MgSiN<sub>2</sub> (magnesium silicon nitride) (space group R3m) was studied in HSE06@PBE, where its calculated smallest direct gap equals 3.015 eV. As measured, MgSiN2 (Pna21) has a smallest direct gap of 6.35 eV (film, optical transmittance).
Within HSE03, a sheet of GaSe (gallium monoselenide) (constrained to the GaTe lattice) is found to have a calculated smallest direct gap of 1.137 eV.